Simulation summary

Formula  Space group  System  Functional  Result  experiment
TiNbRu<sub>4</sub>Al<sub>2</sub>  R-3m  V<sub>Ti</sub><sup>0</sup> center, 32-atom cell, from the pure elements  MACE-MPA-0 (machine-learned potential)  formation enthalpy 4.91 eV  -
C<sub>2</sub>As<sub>2</sub>Te  P-3m1  free-standing 2D crystal, 2 layers  PBE+D3(BJ)  mean NN distance 2.070 Å; z<sub>max</sub> − z<sub>min</sub> of the atomic positions 15.64 Å; average layer-to-layer distance 9.160 Å  -
(1 1 0) B1 barium monotelluride surface  -  7.5 Å film  PBE  surface energy per unit area 0.54 J/m2  -
GeTi<sub>2</sub>VO<sub>8</sub>  Cmm2  Vac<sub>O</sub><sup>0</sup> center (site 3 of 4), 24-atom cell  PBE  average nearest-neighbor outward relaxation at the defect site 0.290 Å; maximum host-atom displacement 0.429 Å  -
Fe<sub>2</sub>PtPd  Pmmm  -  PET-OMat-S (machine-learned potential)  B<sub>0</sub> 43 GPa  -
NiAs-type nickel monotelluride  P6<sub>3</sub>/mmc  Co<sub>Ni</sub> center, under +0.5% of biaxial strain in the (0001) plane, 1 in 16  r²SCAN  average DOS within approximately ±0.4 eV of the Fermi level 0.625 states/eV per atom  -
(1 0 0) TiMoN surface  I-4m2  8.5 Å film  LDA  average DOS within approximately ±0.2 eV of the Fermi level 0.757 states/eV per atom  -
iron sesquioxide (Fe<sub>2</sub>O<sub>3</sub>)  R-3c  -  PBE+U  calculated VBM–CBM gap 0.32 eV  band gap 2.2 eV (hematite)
Ge3SSeTe  P3m1, No. 156  (11-20) surface plane, d_slab = 7.9 Å  PBEsol  electron affinity χ 4.08 eV  -
(11-20) SnGe<sub>2</sub>SeTe<sub>2</sub> surface  P3m1  8.4 Å film  PBE  electron affinity χ 4.02 eV  -
WMoSi4  P4/mmm  neutral Si-on-Mo antisite, 24-atom cell, from the pure elements  PBE  formation enthalpy 5.30 eV  -
ideal beta-cristobalite germanium oxide  -  -  rigid-ion Morse (force field)  V/N 20.8 Å³ per atom  GeO2 (P42/mnm): volume 9.22 Å³/atom (diffraction)